Simulation summary

| crystal | symmetry | case | functional | remark | result | observed |
|---|---|---|---|---|---|---|
| C2H9N4Te4P | Cc | at 2.5 GPa | rVV10 | without LO-TO splitting | highest-frequency Γ mode without LO–TO splitting 3416 1/cm | - |
| sodium ferrate(V) | I4/mmm, no. 139 | - | LDA | not the ground state | average DOS within approximately ±0.2 eV of the Fermi level 0.571 states/eV per atom; spin polarisation in the vicinity of the Fermi level -16.83 %; max. atomic spin moment m_s 2.744 μB | - |
| La2Fe2SiGe3 | Cm | - | r2SCAN | - | cell volume per atom 18.9 Å³/atom | - |
| VHf2SeS5 | Cm, no. 8 | under an applied pressure of 1 GPa | HSE06 | - | total magnetic moment per atom 0.11 μ_B/atom | - |
| Ba2BiNbO6 | I4/m | - | PBEsol | - | hole effective mass m_h* harmonically averaged over directions 0.393 m_e | - |
| C8H32N4O16P4 | I-4, no. 82 | under an applied pressure of 4 GPa | r2SCAN+D3(BJ) | - | lowest optical phonon frequency at Γ (imaginary shown as negative) 62.56 1/cm | - |
| RuNi3Ge2Si2 | Amm2, no. 38 | -1% uniaxial deformation along [010] | PBEsol | - | calculated band gap E_g 0.00 eV | - |
| Pb4Po3Te | Pm-3m, no. 221 | - | HISS | - | bulk modulus B_0 43 GPa | - |
| Nb3Mn | P4/nmm | - | PBEsol | not the ground state | total magnetic moment per atom 0.16 μ_B/atom | - |
| BaSn3O4 | P-62c, no. 190 | - | MACE-MPA-0 (machine-learned potential) | - | formation energy -1.82 eV atom⁻¹ | - |
| LuLiSn2 | P4/nmm, no. 129 | - | PET-OMAD-S (machine-learned potential) | - | bulk modulus B_0 52 GPa | - |
| full-Heusler MnCo2Sb | - | - | HSE06 | - | formation energy -0.25 eV atom⁻¹ | - |
| Co2Pt | Cmcm, no. 63 | parallel spins | HSE06 | - | calculated band gap E_g 0.00 eV | - |
| TaCo3Si5 | Imm2, no. 44 | - | r2SCAN | - | average DOS within approximately ±0.2 eV of the Fermi level 0.374 states/eV per atom | - |
| InCuFe2S4 | I-42m, no. 121 | - | PBEsol | - | total magnetic moment per atom 0.00 μ_B/atom | - |
| C6H2B2Cl2Se4 | P-1 | - | SCAN0 | - | calculated band gap E_g 4.79 eV | - |
| Pd2Co3Pt2Ni | I-4m2, no. 119 | +1.5% (100) biaxial strain | BEEF-vdW | doubtful: the cells may differ in a second way, such as a distortion that only some of them made, so their differences needn't come from the stated change | average DOS within approximately ±0.2 eV of the Fermi level 1.192 states/eV per atom | - |
| BaTl2Se2O8 | R-3m | +3.6% shear strain between [0001] and [11-20] | DD-r2SCANH | - | calculated band gap E_g 6.85 eV | - |
| Fe2Co2Cu5Au3 | Cm, no. 8 | keeping the Fe2Co2Ni5Au3 lattice | PBEsol | - | nearest-neighbor distance averaged over all atoms 2.470 Å; Cu-site bond length averaged over the 12 nearest neighbours 2.590 Å | - |
| Co2Pt2Cu3 | C2/m, no. 12 | +0.75% (001) biaxial strain | PBEsol | - | lattice parameter a 11.00 Å; unit-cell edge length b 2.674 Å; lattice constant c 6.367 Å; density ρ 13.30 g/cm^3; nearest-neighbor distance averaged over all atoms 2.506 Å; min. Cu–1NN distance 2.476 Å | - |
| Mg2GdPt9 | R-3m | on the lattice of Mg2GdNi9 | MS-B86bl | - | average DOS within approximately ±0.4 eV of the Fermi level 0.493 states/eV per atom; spin polarisation in the vicinity of the Fermi level 0.31 %; max. atomic spin moment m_s 6.819 μB | - |
| BaIn2O4 | P2_1/m, no. 11 | +1.6% (100) biaxial strain | PBEsol | - | energy difference ΔE with respect to the unstrained lattice 4.250 meV/atom; average in-plane normal stress (+ tensile, − compressive) 2.843 GPa | - |
| wurtzite indium mononitride | - | +0.75% (0001) biaxial strain | PBEsol | without LO-TO splitting | highest-frequency Γ mode without LO–TO splitting 553 1/cm | InN (F-43m): highest zone-centre phonon = 457 cm⁻¹ (film, Raman scattering) |
| MgCdZn4S2Se4 | P1, no. 1 | - | MACE-MPA-0 (machine-learned potential) | - | formation energy -0.81 eV atom⁻¹ | - |
| Li14MnCuO9 | P3, no. 143 | +1% (0001) biaxial strain | PBEsol | - | total magnetic moment per atom 0.16 μ_B/atom | - |
| rock-salt potassium fluoride | - | - | LDA (VWN) | - | conduction-band effective mass 0.53 m_e | - |
| Ba2HfNbO6 | Fm-3m, no. 225 | +3% (111) biaxial strain | r2SCAN | - | average DOS within approximately ±0.2 eV of the Fermi level 0.259 states/eV per atom; average in-plane normal stress (+ tensile, − compressive) 8.952 GPa | - |
| NaBeAs | P4/nmm, no. 129 | - | PBEsol | - | bulk modulus B_0 48 GPa | - |
| Ni7Ge | P-6m2, no. 187 | - | PBEsol | - | transverse acoustic velocity v_T in polycrystalline form 2.910 km/s; Debye temperature (elastic) 441.7 K | - |
| GaAl5P5As | P3m1, no. 156 | -2.4% (0001) biaxial strain | PET-OMAD-S (machine-learned potential) | - | cell volume per atom 20.1 Å³/atom | - |
| NiAuPd3Ag | P-6m2, no. 187 | - | optPBE-vdW | - | average DOS within approximately ±0.2 eV of the Fermi level 1.543 states/eV per atom; spin polarisation in the vicinity of the Fermi level -61.02 %; max. atomic spin moment m_s 0.688 μB | - |
| SrNiPdSi | R3m | - | r2SCAN-L | - | calculated band gap E_g 0.00 eV | - |